| Crystal | Symmetry | System | Method | Remark | Result | measured |
|---|---|---|---|---|---|---|
| trigonal Li2F(11-20) surface | P-3m1, no. 164 | 4.3 Å film | SevenNet-0 (machine-learned potential) | - | E_surf 0.34 J/m2 | - |
| tetragonal CoLaSi | P4/nmm, no. 129 | Co_{Si}^{0}, 24-atom cell, from the pure elements | DFT (PBEsol) | - | defect formation energy 2.70 eV | - |
| rhombohedral Rh3MoZr2 | R-3m, no. 166 | under -1.5% of biaxial strain in the (0001) plane ({111} on the underlying cubic axes) | DFT (PBE) | - | length of lattice vector a 5.265 angstrom; lattice parameter c 12.56 angstrom | - |
| trigonal zinc silicon nitride (ZnSiN2) | P3m1, no. 156 | - | DFT (r2SCAN) | - | mean atomic volume 10.5 Å³ per atom | - |
| tetragonal CoFe4(001) surface | I4/mmm, no. 139 | 21.1 Å film | DFT (LDA) | - | net magnetic moment μ 2.28 μB per atom | - |
| hexagonal GaGdMg | P-62m, no. 189 | - | DFT (PBEsol) | - | length of lattice vector a 7.249 angstrom; lattice parameter c 4.419 angstrom; crystal density 6.224 g/cm^3; mean distance to the closest neighbouring atom 2.896 angstrom; minimum interatomic distance 2.797 angstrom | - |
| monoclinic Pt3Se2Te4 | Cm, no. 8 | V_{Te}^{0} (site 3 of 4), 27-atom cell | DFT (PBE) | doubtful: the average over energy may be far from the value at the Fermi level itself, and can even change the other way | near-Fermi-level density of states (DOS, window half-width ≈ 0.4 eV) 0.415 states/eV per atom | - |
| trigonal Zn5Cd2MgO8 | P3m1, no. 156 | V_{Zn}^{0} (site 3 of 5), 48-atom cell | DFT (PBEsol) | doubtful: the moment doesn't fit the electron count, so bands are partly filled on this k-mesh | M_tot per cell 1.135 Bohr magnetons; maximum atom-resolved spin moment 0.262 Bohr magnetons | - |
| monoclinic NbHf5N6(100) surface | C2/m, no. 12 | 14.2 Å film | DFT (PBE) | - | calculated band gap Eg 0.00 eV | - |
| gamma-CuBr | F-43m | (110) surface, 4.0 Å film | PBEsol+D3(BJ) | - | ionisation energy 4.70 eV | - |
| orthorhombic ordered Mg0.5Zn0.5O(010) surface | Pmc2_1, no. 26 | 17.0 Å film | PW91 | - | EA 4.34 eV | - |
| orthorhombic Ni3Fe2Mn(110) surface | Pmmm, no. 47 | 8.1 Å film | PET-OMat-S (machine-learned potential) | - | E_surf 2.03 J/m2 | - |
| Rh2S3 | R-3c | (0001) surface, 7.9 Å film | DFT (PBEsol) | - | ionisation energy 5.17 eV | - |
| rhombohedral CSi3(11-20) surface | R3m, no. 160 | 5.1 Å film | Tersoff (force field) | - | E_surf 1.11 J/m2 | - |
| CdI2-type stannic selenide | - | atomically thin sheet, 2 layers | DFT (LDA) | - | cleavage energy 0.21 J/m2 | - |
| double perovskite CaSr2TeO6 | - | N_{O} (site 3 of 3), 8.33% N | HSE06@PBE | doubtful | calculated max. energy gap near EF 1.877 eV | undoped CaSr2TeO6 (monoclinic double perovskite, P21/c): band gap = 3.75 eV (ceramic, UV-vis diffuse reflectance) |
| tetragonal K2Na2H3Cl | I4/mmm, no. 139 | - | RPBE | - | electron effective mass m* 0.60 mₑ | - |
| rock-salt hafnium(III) nitride | Fm-3m, no. 225 | - | rev-vdW-DF2 | - | near-Fermi-level density of states (DOS, window half-width ≈ 0.4 eV) 0.298 states/eV per atom | - |
| tetragonal Al3Rh(110) surface | P4/mmm, no. 123 | 4.0 Å film | DFT (LDA) | doubtful: it includes the strain energy of another functional's geometry | E_surf 1.67 J/m2 | - |
| rhombohedral nitrate of potash (KNO3) | R3m, no. 160 | (11-20) facet, 5.5 Å film | PBE0@PBE | - | ionisation energy 7.95 eV | - |
| Ga5AlSe3S3 | - | atomically thin sheet | DFT (PBE) | doubtful | EA 3.61 eV | - |
| rhombohedral ordered GaP0.8As0.2(11-20) surface | R3m, no. 160 | 7.8 Å film | DFT (r2SCAN) | - | ionisation energy 5.51 eV | - |
| ScCu2N2I | P-6m2 | - | DFT (PBEsol) | - | E_form -0.28 eV atom⁻¹ | - |
| monoclinic ordered Ge0.25Si0.75(100) surface | P2/m, no. 10 | 19.2 Å film, hydrogen-capped | GLLB-SC | - | calculated band gap Eg 1.21 eV | - |